r2SCAN run on Cs3FI2 (P-3m1, trigonal) finished: conduction-band effective mass = 0.40 m0
PBEsol+D3(BJ) run on Zn7SeS5Te (Cm, monoclinic) finished: conduction-band effective mass = 0.14 m0
r2SCAN run on TiSiN2O (Cc) finished: conduction-band effective mass = 6.12 m0
PBEsol+D3(BJ) run on NaLiS (F-43m, cubic) finished: conduction-band effective mass = 0.34 m0
r2SCAN run on Ag4Au2TaNbS8 (P-4m2, tetragonal) finished: conduction-band effective mass = 0.43 m0
r2SCAN run on Mg3ZnSe4 (P-43m, cubic) finished: conduction-band effective mass = 0.20 m0
MS2 run on TiSiO4 (I-4m2, tetragonal) (remark: doubtful) finished: conduction-band effective mass = 1.13 m0
r2SCAN+rVV10 run on Y4Sc2WO12 (P1, triclinic) (remark: doubtful) finished: conduction-band effective mass = 4.05 m0
TASK run on LaBiO2I2 (P4mm) finished: conduction-band effective mass = 0.30 m0
r2SCAN run on NaAlTe2 (P-4m2, tetragonal) finished: conduction-band effective mass = 0.21 m0
PBEsol run on rock-salt AgCl (Fm-3m) finished: conduction-band effective mass = 0.25 m0 [experiment: electron mass 0.3988 m_e (cyclotron resonance)]
r2SCAN run on Pb4SSeTe2 (P3m1, trigonal) (remark: doubtful) finished: conduction-band effective mass = 0.57 m0
rMS-RPBEl run on Ba4Te3O (Pm-3m, cubic) finished: conduction-band effective mass = 0.41 m0
PBEsol run on NaNCO (R3m, rhombohedral) finished: conduction-band effective mass = 0.65 m0
SCAN+rVV10 run on MgCdV2O7 (C2, monoclinic) finished: conduction-band effective mass = 2.53 m0
r2SCAN+D3(BJ) run on Te3SeO8 (Pm, monoclinic) finished: conduction-band effective mass = 0.93 m0